Computed values

HSE06+D3(BJ) run on Sb2SSeTe (P1) finished: theoretical largest gap near E_F = 0.449 eV, theoretical occupied-unoccupied gap = 0.449 eV
v2-sregTM run on AgAlTe2 (Pmn21), (110) surface, 7.9 Å film finished: valence band maximum below the vacuum level = 5.65 eV
r²SCAN run on CeTiGe (#139), (100) surface, 4.0-Å-thick slab finished: theoretical E_gap = 0.00 eV; vs observed: bulk CeTiGe (P4/nmm): band gap = 0 eV (a metal, no gap)
MS-B86bl run on Sc2AsTe (#166), (11-20) surface, 13.8-Å-thick slab finished: work function Φ = 3.30 eV
PBEsol run on VFeGa (I4mm), (110) surface, 6.0 Å film finished: surface energy per unit area = 2.02 J/m^2
r²SCAN run on Rh2Cu2Zn3 (#166), (0001) surface, 18.1-Å-thick slab finished: theoretical E_gap = 0.00 eV
PBEsol run on Ba2ZnAl7 (#115), v_Ba (q = 0) defect, 40 atoms per supercell finished: D(E) averaged from about 0.4 eV below to about 0.4 eV above E_F = 0.349 states/eV per atom
SevenNet-l3i5 (machine-learned potential) run on Li2YO6I (#148) finished: Voigt–Reuss–Hill shear modulus = 60.53 GPa, Young's modulus E in the Hill approximation = 153.4 GPa, C11 = 195.2 GPa, C12 = 58.00 GPa, C13 = 75.45 GPa, C33 = 178.2 GPa